HfW2Si6 in C222 / HSEsol / average volume per atom: 13.9 Å3/atom
cubic cobalt aluminum silicide Co$_2$AlSi in No. 225, +1.6% biaxial strain in the (110) plane, other dimensions held / r2SCAN / average DOS within approximately ±0.2 eV of the Fermi level: 0.260 states/eV per atom / average electron speed at the Fermi level: 7.074 10⁵ m/s / spin polarization P close to the Fermi level: 51.10 % / largest on-site spin moment: 0.760 μ_B / strain-induced change in total energy: 8.564 meV/atom / mean in-plane stress σ$_∥$ (positive = tensile): 7.619 GPa
Ni3InSnSe2 in R-3m / r2SCAN / average DOS within approximately ±0.2 eV of the Fermi level: 0.480 states/eV per atom
cubic Y-Co-Ga compound YCo$_4$Ga in No. 216 / LDA (VWN) / magnetic moment: 0.69 Bohr magnetons per atom [observed: YCo4Ga (alloy, P6/mmm): saturation moment per atom 0.7167 μB (4 K, magnetisation to 9 T)]
CsZnP in P63/mmc / HSE06 / formation energy from the elements: -0.46 eV atom⁻¹
monoclinic ordered PbGe$_{0.25}$Sn$_{0.75}$ in No. 3 / r²SCAN+rVV10 / average volume per atom: 36.2 Å3/atom
rhombohedral Ba-Rh-In compound BaRh$_2$In in No. 166 / PBEsol / elastic stiffness constant C$_{13}$: 19.08 GPa / elastic stiffness constant C$_{33}$: 85.95 GPa / elastic stiffness constant C$_{44}$: 11.82 GPa / unscreened plasma energy averaged over polarisation directions: 3.603 eV / free-carrier plasma energy in the ab plane: 4.196 eV / ω$_p$ ∥ c: 1.928 eV
rock-salt zinc(II) oxide in No. 225, +3.6% shear strain between [110] and [001] / rigid-ion Morse (force field) / strain-induced change in total energy: 4.526 meV/atom / τ: 4.451 GPa